First-principles data

We ran HSE06 on potassium aluminum tin phosphide (KAl₃SnP₄) (space group No. 156) and found that its calculated least direct gap is 2.04 eV.

When zinc beryllium telluride (ZnBe₅Te₆) (space group No. 156) is calculated with HSE06 with spin-orbit coupling where it matters, at 300 K, the density-of-states mass of the electrons in HSE06 is 1.78 mₑ.

When a (116) slab of chalcopyrite magnesium silicon arsenide (space group No. 122) is calculated with r2SCAN, the surface energy is 0.86 J/m².

When Bi4As2S3 (space group P-3m1) is calculated with HSE06+D3, the calculated band gap is 0.89 eV.

When monoclinic lanthanum dititanate is calculated with Boltzmann equation in r²SCAN, the share of the lattice thermal conductivity that is tunnelling between modes at 300 K by the Boltzmann equation in r2SCAN is 46.59 %, the ratio of the lattice thermal conductivity in r2SCAN at 300 K in the best direction to that in the worst is 2.1, the lattice thermal conductivity in r2SCAN at 300 K in the worst direction is 1.11 W/(m K), the mean width of the phonons, as a share of their frequency, in r2SCAN at 300 K is 3.7 % and the mean lattice thermal conductivity at 300 K by the Boltzmann equation in r2SCAN is 1.86 W/(m K).

When Ti₄Ge₂N₇ (space group No. 164) is calculated with r2SCAN, the width of the clear window above the lowest plasmon is 0.00 eV, the width of the hyperbolic range of photon energy is 0.51 eV, the chroma C* is 17, the lightness L* is 43, the redness a* is 8 and the yellowness b* is -15.

When ZrSnSi₂Se₆ (space group No. 163) is calculated with r²SCAN+rVV10, the volume is 26.2 Å³ per atom.

We ran PBEsol on a (110) slab of Nb₃W intermetallic (space group No. 225) and found that its work function is 4.62 eV.

We ran r2SCAN on AcTa2O6 (space group P4/mmm) and found that its width of the clear window above the lowest plasmon is 3.17 eV, its width of the hyperbolic range of photon energy is 0.26 eV, its chroma C* is 14, its lightness L* is 26, its redness a* is 4 and its yellowness b* is -14.

We ran Boltzmann equation in the hybrid HSE06 on copper niobium oxide (Cu₂Nb₄O₁₁) (space group No. 9) (temperature: 300) and found that its mean lattice thermal conductivity at 300 K by the Boltzmann equation in HSE06 is 2.21 W/(m K), its lattice thermal conductivity in its worst direction at 300 K by the Boltzmann equation in HSE06 is 1.66 W/(m K), its ratio of the best direction's lattice thermal conductivity to the worst's at 300 K by the Boltzmann equation in HSE06 is 1.62, its mean width of the phonons, as a share of their frequency, at 300 K by the Boltzmann equation in HSE06 is 3.06 % and its share of the lattice thermal conductivity that is tunnelling between modes at 300 K by the Boltzmann equation in HSE06 is 35.29 %.

When cesium lead germanide (Cs₂PbGe) (space group No. 112) is calculated with r²SCAN, from the elastic constants, the longitudinal sound speed of a polycrystal is 1.87 km/s, the shear sound speed of a polycrystal is 0.98 km/s and the Debye temperature from the elastic constants is 90 K.

When calcium zirconium nitride (Ca₂ZrN₂) (space group No. 164) is calculated with r2SCAN, the magnetic moment is 0.00 μB per atom.

When NaBiTeSe (space group No. 160) is calculated with r2SCAN, the volume is 29.8 Å³ per atom.

We ran r2SCAN on VO₂F (vanadium dioxyfluoride) (space group No. 14) and found that its volume is 14.0 Å³ per atom.

We ran r²SCAN+U on CaNb2O6 (space group C2/m) and found that its shear modulus is 52 GPa and its Young's modulus is 133 GPa.

We ran r²SCANh on MgZnIn₄Ge₂N₈ (space group No. 1) and found that its static dielectric constant is 10.6.

We ran r2SCAN on TiSiC₂ (space group No. 156) and found that its magnetic moment is 0.00 μB per atom.

We ran r2SCAN on Ti3AlO (space group Pm-3m) and found that its density is 4.47 g/cm³, its cohesive energy is 5.40 eV/atom and its states at Fermi level is 0.985 per eV per atom.

When Cs₂AgSbSe₄ (space group No. 2) is calculated with r²SCAN+rVV10, the formation energy is -0.78 eV per atom.

We ran r2SCAN on Hf₅Zr₃Ti intermetallic (space group No. 189) and found that its density is 10.16 g/cm³, its energy above competing phases is 91 meV/atom, its cohesive energy is 5.88 eV/atom and its states at Fermi level is 0.87 per eV per atom.

We ran r2SCAN on alpha-silicon nitride (space group No. 159) and found that its calculated band gap is 5.34 eV. When Si3N4 (P31c) is measured, the optical gap is 5.6 eV (powder, diffuse reflectance edge).

When a (001) slab of lanthanum indium telluride (LaInTe) (space group No. 129) is calculated with r²SCAN+rVV10, the surface energy is 0.55 J/m².

When AlB2-type gadolinium diboride is calculated with r2SCAN, the formation energy is -0.52 eV per atom.

When Zn₆Mn₅Ge₂SiN₁₄ (space group No. 1) is calculated with r2SCAN, the volume is 11.2 Å³ per atom.